CrAsS4 (space group C2/m), (100) surface, ending in 2 S over CrAs, from the bulk band edges / HSE06 hybrid DFT / E_vac − E_CBM 5.99 eV
BiCuW2O8 (space group P-1), (001) surface, ending in half a plane of Bi over O, from the bulk band edges / r2SCAN meta-GGA / E_vac − E_CBM 3.22 eV
CaZnSi₂O₆ clinopyroxene(111̄) surface, outermost layer CaO, subsurface SiO, from the bulk band edges / HSE06 hybrid DFT / E_vac − E_CBM 0.95 eV
Hf₂Pd₂InSb(101) surface (space group I4̄2d, No. 122), outermost layer HfSb, subsurface Pd, from the bulk band edges / r2SCAN meta-GGA / E_vac − E_CBM 3.72 eV
Mg₇NiO₈(100) surface (space group P4/mmm, No. 123), outermost layer Mg₃NiO₄, subsurface Mg₄O₄, from the bulk band edges / r²SCAN+U / E_vac − E_CBM 1.16 eV
topaz (Al₂SiO₄F₂), (010) facet, outermost layer F, subsurface AlO, from the bulk band edges / HSE06 hybrid DFT / E_vac − E_CBM 2.88 eV
β-CdP₂(101) surface, outermost layer Cd (out of CdP), subsurface P (out of CdP) and P, from the bulk band edges / HSE06 hybrid DFT / E_vac − E_CBM 3.18 eV
HfS₂(111) surface (space group Fd3̄m, No. 227), outermost layer half a plane of Hf, subsurface 4 S, from the bulk band edges / HSE06 hybrid DFT / E_vac − E_CBM 3.64 eV
cubic K2PtBr6 (space group Fm-3m), (331) surface, ending in 2 Br (out of KBr3) over KBr (out of KBr3) and Pt, from the bulk band edges / r²SCAN+rVV10 / E_vac − E_CBM 5.57 eV
BaSrMnSe₃(100) surface (space group Pnma, No. 62), outermost layer Ba, subsurface Se, from the bulk band edges / r²SCAN+rVV10 / E_vac − E_CBM 2.40 eV
RhSi₃P₃(100) surface (space group P2₁, No. 4), outermost layer half a plane of Si, subsurface Si₂P, from the bulk band edges / r2SCAN meta-GGA / E_vac − E_CBM 4.18 eV
rock-salt BaO (space group Fm-3m), (110) surface, ending in BaO over BaO, from the bulk band edges / r2SCAN meta-GGA / E_vac − E_CBM 0.83 eV; vs measured: BaO (Fm-3m): electron affinity 0.57 eV (powder, quoted from Tsou and Hensley)